DFT results

PET-OMat-S (machine-learned potential) run on NbFeO3 (R-3c) finished: c44 = 53.37 GPa, VRH Poisson's ratio = 0.382, speed of sound (longitudinal, polycrystalline) = 6.670 km/s, polycrystalline shear wave velocity = 2.920 km/s, θD^el = 429.3 K
r2SCAN+D3(BJ) run on C4H5BrN2O (P-1), at 1 GPa (remark: doubtful: two programs disagree under rVV10) finished: unit cell dimension a = 6.209 angstrom, length of lattice vector b = 6.883 angstrom, c = 7.011 angstrom
r2SCAN meta-GGA run on ZnNiPt2 (Pmmm), ferromagnetic (001) sheets with alternating magnetization finished: unit cell dimension a = 2.800 angstrom, length of lattice vector b = 3.517 angstrom, c = 5.574 angstrom, theoretical density = 15.55 g/cm3, avg. NN distance rNN = 2.637 angstrom
MACE-MPA-0 (machine-learned potential) run on CdZr2N (Cmcm), in the Zr2ZnN lattice finished: bulk modulus K = 218 GPa
DFT-LDA run on rock-salt indium monophosphide (Fm-3m), uniaxial strain ∥ [110]: +0.8% finished: volume = 20.3 Å3/atom; vs experimental value: unstrained InP (F-43m): volume = 25.41 Å³/atom (diffraction)
MVS run on ferberite (FeWO4) (P2/c), +2.25% biaxial strain in the (001) plane, other dimensions held finished: reflectance at 589 nm = 11.71 %, index of refraction at 589 nm = 2.018, k at 589 nm = 0.186, index of refraction at 193 nm = 1.748, k at 193 nm = 1.248; vs experimental value: unstrained FeWO4 (ferberite, P2/c): refractive index = 2.305 (single listed value for biaxial crystal)
DFT (PBEsol) run on UGe3 (Pm-3m) finished: theoretical density = 10.64 g/cm3, avg. NN distance rNN = 2.930 angstrom, unit cell dimension a = 4.143 angstrom, average Ge-site bond length (12 nearest neighbors) = 2.930 angstrom; vs experimental value: density = 10.245 g/cm³ (Cu3Au type, X-ray), a = 4.2 Å (AuCu3 type)
rMS-RPBEl run on BaSrH2Br4 (P1), P1 order with 67% unlike pairs (remark: doubtful: it includes the strain energy of another functional's geometry) finished: formation enthalpy = -1.62 eV per atom
r2SCAN meta-GGA run on NiPtFe4 (Cmmm), (001) biaxial strain, ε∥ = +1.6%, ε⊥ = 0 finished: DOS within ~0.2 eV of EF = 0.769 states/eV per atom, spin polarization around the Fermi energy = -62.47 %, maximum local spin moment = 2.960 μB
HSE06+D3 run on CHBr3 (P6_3), under an applied pressure of 3 GPa finished: calculated direct gap Eg,dir = 4.929 eV
PET-OMat-S (machine-learned potential) run on Ga2NiTa (P4/mmm) finished: frequency of the lowest Γ-point optical mode (negative values denote imaginary frequencies) = 73.12 cm-1
HSE06 hybrid DFT run on AlAgNiTa (F-43m) finished: volume = 14.8 Å3/atom
DFT (PBEsol) run on ZrV2MgO6 (R3), NM calculation finished: energy relative to the ferromagnetically initialized configuration = 262.1 meV per V atom
GLLB-SC run on Mg4KPAs2 (P4/mmm) (remark: doubtful) finished: electron band mass = 0.40 m_e
LAK run on Co2ZrSi2 (I4/mmm) finished: DOS within ~0.2 eV of EF = 0.394 states/eV per atom
HSE06 hybrid DFT run on GaInB2P4 (P1) finished: theoretical density = 4.117 g/cm3, avg. NN distance rNN = 2.135 angstrom, unit cell dimension a = 7.310 angstrom, length of lattice vector b = 7.311 angstrom, c = 7.896 angstrom
SevenNet-l3i5 (machine-learned potential) run on SrBa2Cl6 (P-62m) finished: volume = 28.8 Å3/atom
HSE06 hybrid DFT run on SnTl4Ca5 (P4/mmm) finished: formation enthalpy = -0.49 eV per atom
r2SCAN meta-GGA run on Al11Ti5 (P4mm), uniaxial strain ∥ [110]: +1.2% finished: DOS within ~0.4 eV of EF = 0.440 states/eV per atom, E(ε) − E(0) = 1.426 meV per atom, σ_uniaxial (tensile > 0) = 2.558 GPa
r2SCAN meta-GGA run on Cd3Mg2S3Te2 (R3m) finished: formation enthalpy = -0.93 eV per atom
DFT (PBEsol) run on Nb2SB MAX phase, in the Nb2SC lattice finished: avg. NN distance rNN = 2.307 angstrom, average B-site bond length (6 nearest neighbors) = 2.229 angstrom
SevenNet-0 (machine-learned potential) run on CuNiPdY3Si3 (P-6) finished: c44 = 29.60 GPa, VRH Poisson's ratio = 0.411, speed of sound (longitudinal, polycrystalline) = 4.558 km/s, polycrystalline shear wave velocity = 1.771 km/s, θD^el = 228.1 K
DFT (PBEsol) run on Sc2AgMg (Cmcm) finished: volume = 20.7 Å3/atom
HSE06+BSE run on tetrafluorogermane (GeF4) (Fdd2) finished: binding energy E_bind of the lowest momentum-direct exciton = 3.833 eV, lowest bright exciton energy = 4.777 eV, RI at 589 nm (incl. excitons) = 1.450